Calculated properties

formula  space group  theory  remark  E_form [eV/atom]  experiment
ZnSiO3  R32  LDA  doubtful: it includes the strain energy of another functional's geometry  -2.41  ZnSiO3 (phase not stated): formation enthalpy = -1260 kJ/mol (298 K)
monoclinic NiTi7Si8  #6  LDA  doubtful: it includes the strain energy of another functional's geometry  -0.71  -
orthorhombic ordered Sn0.25Si0.75O2  #25  GGA-PBEsol  doubtful: it includes the strain energy of another functional's geometry  -2.43  -
tetragonal ordered Ta0.5Nb0.5P  #123  GGA-PBEsol  -  -0.59  -
trigonal NbWS2Se2  #156  rev-vdW-DF2  -  -0.89  -
trigonal LuCdKH6  #156  SevenNet-0 (machine-learned potential)  doubtful: it relaxed to a cell whose proportions differ from the given one's by over 8%  -0.09  -
monoclinic MnWB8  #10  GGA-PBEsol  -  -0.21  -
trigonal Ge2Pb3C3Sn2  #156  vdW-DF-C09  -  0.98  -
rhombohedral SiGe2C  #160  rev-vdW-DF2  -  0.51  -
tetragonal SnHfSi2O8  #119  r²SCAN  doubtful: it includes the strain energy of another functional's geometry  -2.94  -
cubic TiSnBa2O6  #225  GGA-PBE  -  -2.62  -
tetragonal SnBaO2Te  #123  GGA-PBE  -  -1.09  -
VP2  C2/m  GGA-PBE  -  -0.65  -
triclinic BiCs2SbO4  #1  GGA-PBEsol  -  -1.49  -
TiTa2Nb2N5  R3m  GGA-PBE  -  -1.07  -
Ge2Bi2Te5  Cm  SevenNet-0 (machine-learned potential)  -  -0.15  Ge2Bi2Te5 (P-3m1): formation enthalpy = -210 kJ/mol, or -0.2418 eV/atom (powder, 298 K, EMF of concentration cells)
rhombohedral Zr2Si3C3Sn2  #160  PET-OMat-S (machine-learned potential)  -  0.22  -
monoclinic Zr2BiLiO6  #12  GGA-PBEsol  -  -2.57  -
double perovskite lanthanum cobalt manganite  #14  PBE+U  -  -2.86  -
Ba3SrZr2O8  Amm2  GGA-PBEsol  -  -3.22  -
trigonal GePtS2Se2  #156  MACE-MPA-0 (machine-learned potential)  doubtful: it includes the strain energy of another functional's geometry  -0.21  -
Mn7Co  Pmmm  GGA-PBE  -  0.00  -
SrSc2TiO6  R32  GGA-PBE  -  -3.09  -
cubic ordered Sc0.75Al0.25N  #221  r²SCAN  -  -1.88  -